DFT results

At the PBE level, a two-dimensional (2D) nanosheet of MoReS4 (uniaxially strained in-plane by +0.8%, normal to a shortest lattice vector) shows an electronic DOS in a window of about ±0.2 eV centered on the Fermi energy of 0.490 states/eV per atom.
At the r2SCAN level, BiFeBr in Pmn21, orthorhombic shows an electronic DOS in a window of about ±0.2 eV centered on the Fermi energy of 0.507 states/eV per atom, a spin polarization near the Fermi level of -10.11 % and a largest single-site spin moment (m_max) of 2.637 μB.
According to PBE, NiBiO3 in P4mm, tetragonal (at 6 GPa) has an electronic DOS in a window of about ±0.2 eV centered on the Fermi energy of 0.287 states/eV per atom.
At the r2SCAN level, ordered Sn1.5Ge0.5C in I-4m2, tetragonal (remark: doubtful) shows an electronic DOS in a window of about ±0.2 eV centered on the Fermi energy of 0.060 states/eV per atom.
At the r2SCAN level, AlInAsSb in P3m1, trigonal (-2% strain applied along the [11-20] axis) shows an electronic DOS in a window of about ±0.2 eV centered on the Fermi energy of 0.013 states/eV per atom.
According to PBEsol, half-Heusler MnIrSb in F-43m, cubic ((111)-plane biaxial strain: +2.25%, cell clamped out of plane) has an electronic DOS in a window of about ±0.2 eV centered on the Fermi energy of 0.527 states/eV per atom, a mean Fermi speed of 3.993 10⁵ m/s, a spin polarization near the Fermi level of 40.00 %, a largest single-site spin moment (m_max) of 3.326 μB, a strain-induced change in total energy of 18.93 meV atom⁻¹ and a mean in-plane stress σ∥ (positive = tensile) of 6.893 GPa.
At the r2SCAN level, MnCo2Pd in P4mm shows an electronic DOS in a window of about ±0.2 eV centered on the Fermi energy of 0.587 states/eV per atom, a mean Fermi speed of 3.589 10⁵ m/s, a spin polarization near the Fermi level of -50.81 % and a largest single-site spin moment (m_max) of 3.715 μB.
At the RPBE level, ordered Hf0.5Ti1.5N in Amm2, orthorhombic (+0.5% strain applied along the [010] axis) shows an electronic DOS in a window of about ±0.2 eV centered on the Fermi energy of 0.504 states/eV per atom, a strain-induced change in total energy of 0.340 meV atom⁻¹ and a σ (uniaxial, tension positive) of 1.533 GPa.
According to PW91, ordered PtSe0.5Te1.5 in Pm, monoclinic has an electronic DOS in a window of about ±0.2 eV centered on the Fermi energy of 0.403 states/eV per atom.
At the rVV10 level, MoSn2Se6 in C2/m (remark: not the ground state) shows an electronic DOS in a window of about ±0.2 eV centered on the Fermi energy of 0.498 states/eV per atom, a spin polarization near the Fermi level of 30.04 % and a largest single-site spin moment (m_max) of 0.565 μB.
At the PBE level, CuInH2O2 in P-4m2, tetragonal (at 6 GPa) (remark: doubtful) shows an electronic DOS in a window of about ±0.2 eV centered on the Fermi energy of 0.095 states/eV per atom.
At the optB88-vdW level, VTiO4 in Cmmm, orthorhombic (+4.5% strain applied along the [001] axis) shows an electronic DOS in a window of about ±0.2 eV centered on the Fermi energy of 0.627 states/eV per atom, a spin polarization near the Fermi level of 99.97 % and a largest single-site spin moment (m_max) of 0.975 μB.
At the LDA level, MnFePtNi in Cmmm (at 4.5 GPa) (remark: doubtful) shows an electronic DOS in a window of about ±0.2 eV centered on the Fermi energy of 1.322 states/eV per atom.
According to PBEsol, NiFeB2 in Pmc21, orthorhombic (remark: doubtful) has an electronic DOS in a window of about ±0.2 eV centered on the Fermi energy of 0.228 states/eV per atom.
According to LDA, CuCl2 in P4/mmm, tetragonal has an electronic DOS in a window of about ±0.2 eV centered on the Fermi energy of 0.589 states/eV per atom and a mean Fermi speed of 4.163 10⁵ m/s.
At the revTPSS level, SnNbBa2O6 in P4/mmm, tetragonal (biaxial ε∥ = -0.8%, (110) plane) (remark: doubtful) shows an electronic DOS in a window of about ±0.2 eV centered on the Fermi energy of 0.165 states/eV per atom.
According to SCAN, Ti2MoIr in Fm-3m (on the lattice of Ti2MoAl) has an electronic DOS in a window of about ±0.2 eV centered on the Fermi energy of 0.806 states/eV per atom and a mean Fermi speed of 3.934 10⁵ m/s.
At the vdW-DF2 level, MoCuKN2 in P-4m2, tetragonal (-1.5% strain applied along the [100] axis) shows an electronic DOS in a window of about ±0.2 eV centered on the Fermi energy of 0.643 states/eV per atom, a strain-induced change in total energy of 1.264 meV atom⁻¹ and a σ (uniaxial, tension positive) of -1.619 GPa.
According to PBE, L10 NiFe in P4/mmm (+0.75% uniaxial strain along [001]) has an electronic DOS in a window of about ±0.2 eV centered on the Fermi energy of 0.629 states/eV per atom, a mean Fermi speed of 4.624 10⁵ m/s, a spin polarization near the Fermi level of -47.85 %, a largest single-site spin moment (m_max) of 2.697 μB, a strain-induced change in total energy of 0.347 meV atom⁻¹ and a σ (uniaxial, tension positive) of 1.585 GPa. In experiments on unstrained Fe0.5Ni0.5 (alloy, Fm-3m), the ordered moment is 2.54 μB (single crystal, for Fe, 300 K, disordered, neutron scattering).
At the PBEsol level, ordered Ta0.75Nb0.25C in C2/m, monoclinic shows an electronic DOS in a window of about ±0.2 eV centered on the Fermi energy of 0.334 states/eV per atom.
According to PBE+D3(BJ), Sn3CuO4 in P4mm, tetragonal has an electronic DOS in a window of about ±0.2 eV centered on the Fermi energy of 0.214 states/eV per atom.
At the WC level, Ba2RuNbO6 in P4/mmm (+1% uniaxial strain along [110]) shows an electronic DOS in a window of about ±0.2 eV centered on the Fermi energy of 0.332 states/eV per atom, a spin polarization near the Fermi level of -16.76 % and a largest single-site spin moment (m_max) of 0.700 μB.
According to PBEsol, ordered Sn0.5Ge0.5 in P3m1, trigonal (-3.6% strain applied along the [0001] axis) has an electronic DOS in a window of about ±0.2 eV centered on the Fermi energy of 0.117 states/eV per atom and a σ (uniaxial, tension positive) of -3.509 GPa.
According to WC, rock-salt TiN in Fm-3m has an electronic DOS in a window of about ±0.2 eV centered on the Fermi energy of 0.404 states/eV per atom and a mean Fermi speed of 7.309 10⁵ m/s.
According to rSCAN, BiAgSe2 in P4/mmm, tetragonal has an electronic DOS in a window of about ±0.2 eV centered on the Fermi energy of 0.242 states/eV per atom.
At the PBEsol level, stannite-type SnMnCu2S4 shows an electronic DOS in a window of about ±0.2 eV centered on the Fermi energy of 0.131 states/eV per atom, a spin polarization near the Fermi level of 19.01 % and a largest single-site spin moment (m_max) of 3.990 μB. In the lab, it shows an ordered moment of 4.28 μB (single crystal, for Mn, 2 K, single-crystal neutron diffraction).
According to PBEsol, TiNbN2 in P-6m2 (+3% uniaxial strain along [0001]) has an electronic DOS in a window of about ±0.2 eV centered on the Fermi energy of 0.427 states/eV per atom, a mean Fermi speed of 3.678 10⁵ m/s, a strain-induced change in total energy of 15.91 meV atom⁻¹ and a σ (uniaxial, tension positive) of 17.32 GPa.
According to PBEsol, nisbite (NiSb2) (biaxial ε∥ = +1.6%, (010) plane) has an electronic DOS in a window of about ±0.2 eV centered on the Fermi energy of 0.415 states/eV per atom, a strain-induced change in total energy of 6.299 meV atom⁻¹ and a mean in-plane stress σ∥ (positive = tensile) of 2.985 GPa.
According to LDA, CoNiSi2 in P4/mmm has an electronic DOS in a window of about ±0.2 eV centered on the Fermi energy of 0.567 states/eV per atom and a mean Fermi speed of 4.027 10⁵ m/s.
At the r2SCAN level, Ru2CaPbO6 in I-42m, tetragonal shows an electronic DOS in a window of about ±0.2 eV centered on the Fermi energy of 0.325 states/eV per atom, a spin polarization near the Fermi level of -81.38 % and a largest single-site spin moment (m_max) of 1.443 μB.
According to PBE+rVV10L, Co2PdPtNi2 in P3m1 (+1.6% uniaxial strain along [0001]) has an electronic DOS in a window of about ±0.2 eV centered on the Fermi energy of 1.184 states/eV per atom, a spin polarization near the Fermi level of -71.21 % and a largest single-site spin moment (m_max) of 1.835 μB.
At the PBEsol level, Li2Sb2O3Te3 in R3, rhombohedral shows an electronic DOS in a window of about ±0.2 eV centered on the Fermi energy of 0.101 states/eV per atom.